Computed values

| formula | symmetry | case | theory | remark | result | experiment |
|---|---|---|---|---|---|---|
| Ta2MoO8 | - | isolated sheet | DFT (r2SCAN) | - | mean nearest-neighbour distance 1.806 Å; distance between the outermost atomic planes 4.642 Å; cell parameter a 3.762 Å; lattice parameter b 19.48 Å; nearest-neighbor distance averaged over Ta atoms 1.707 Å | - |
| TiSSe | R3m, no. 160 | isolated sheet, 1 layer | PBE+D3(BJ) | - | EA 5.69 eV | - |
| In5GaSe6 | Cm | - | HSE06@PBE | - | computed band gap 1.06 eV | - |
| TiO2 | Pnma | (001) surface, 4.5 Å film | Buckingham (force field) | - | E_surf 0.74 J m-2 | TiO2 (rutile, P42/mnm): mean surface energy = 2.2 J/m² (surface enthalpy) |
| MoFe2B4 | - | (001) slab, about 12 Å thick, with Os for the outermost Fe | DFT-PBE | - | net spin moment 0.08 μB/atom | - |
| AgInTe2 chalcopyrite | - | - | DFT-PBEsol | - | bulk modulus K 44 GPa | bulk modulus = 34.01 GPa (powder) |
| InSbSeTe2 | R3m, no. 160 | isolated sheet, 1 layer | PET-MAD-S 1.6+D3(BJ) (machine-learned potential) | - | cleavage energy 0.38 J m-2 | - |
| GaAl2AsSb2 | Cm | - | HSE06@PBE | - | computed largest energy gap near the Fermi level 1.083 eV; computed occupied-unoccupied gap 1.083 eV | - |
| TaMoS4 | Pm, no. 6 | - | r2SCAN+rVV10 | doubtful | mean density of states in a window of roughly ±0.4 eV centred on E_F 0.392 states/eV per atom | - |
| Fe2AsCl | P4mm, no. 99 | isolated sheet, 4 layers | rev-vdW-DF2 | - | mean nearest-neighbour distance 2.425 Å; distance between the outermost atomic planes 21.56 Å; average layer-to-layer distance 6.040 Å | - |
| MgSiO3 (001) | C2/m, no. 12 | 11.1 Å film | PBE+D3(BJ) | - | computed direct band gap 2.442 eV | bulk MgSiO3 (enstatite, Pbca): band gap = 8.8 eV (300 K, normal-incidence specular reflectance) |
| Li2InGaO4 | P-3m1, no. 164 | - | GW (G0W0 from PBEsol) | - | computed band gap 3.54 eV | - |
| rocksalt ScS | Fm-3m, no. 225 | - | DFT (r2SCAN) | - | mean atomic volume 17.7 Å³ per atom | volume = 17.23 Å³/atom (diffraction) |
| LaSi2NbO8 | I-4m2, no. 119 | - | HSEsol | - | computed band gap 3.88 eV | - |
| TaSiC2 (11-20) | P6_3mc, no. 186 | 4.8 Å film | DFT-PBEsol | - | E_surf 2.01 J m-2 | - |
| ScGaN2 (11-20) | P3m1, no. 156 | 6.7 Å film | hybrid DFT (HSE06) | - | valence band maximum below the vacuum level 5.11 eV | - |
| ZrTiO4 (010) | P2_12_12, no. 18 | 10.3 Å film | hybrid DFT (HSE06) | - | computed band gap 4.43 eV | bulk ZrTiO4 (alloy, Pbcn): band gap = 3.65 eV (diffuse reflectance at room temperature) |
| Bi4AsTe4Cl | C2/m | sheet, 1 layer | PBE+D3(BJ) | - | cleavage energy 0.46 J m-2 | - |
| ZrTiN2I2 | Pmm2, no. 25 | isolated sheet, 2 layers | DFT-PBE | doubtful | EA 4.95 eV | - |
| Al2CTe | R3m, no. 160 | neutral carbon vacancy, 28-atom cell, from the pure elements | DFT-PBEsol | - | formation energy 0.77 eV | - |
| Ti3Cr2MoN6 | P-6 | - | AM05 | - | net spin moment 0.01 μB/atom | - |
| SnSiO4 | I41/amd | - | MACE-MPA-0 (machine-learned potential) | - | mean atomic volume 11.0 Å³ per atom | - |
| Ga2TeSe | R3m, no. 160 | isolated sheet, 4 layers | r2SCAN+D3(BJ) | - | mean nearest-neighbour distance 2.496 Å; distance between the outermost atomic planes 29.42 Å; average layer-to-layer distance 8.196 Å | - |
| Sc3InN4 | R-3m | neutral Sc vacancy (site 2 of 2), 32-atom cell | DFT-PBEsol | - | mean outward relaxation of the nearest neighbours around the defect 0.135 Å; maximum host-atom displacement Δr_max 0.135 Å | - |